Simulation summary

formula & space group & system & theory & result & measured \\
\hline
Pb6SSe3Te2 & Pm & +3% uniaxial strain along [001], other dimensions held & GGA-PBEsol & mean nearest-neighbour (NN) spacing 3.068 Å; shortest bond length from Se to its first coordination sphere 3.062 Å; maximum first-shell bond length around selenium 3.159 Å & - \\
InN & F-43m & +3% biaxial strain in the (111) plane & r²SCAN & average volume per atom 16.3 Å^3/atom & unstrained InN (P63mc): volume 15.39 Å³/atom (diffraction) \\
NbMoSe4 & P-6m2 & - & GFN1-xTB (tight binding) & average volume per atom 18.8 Å^3/atom & - \\
Be3CuO4 & Amm2 & - & GGA-PBE & formation energy -2.05 eV per atom & - \\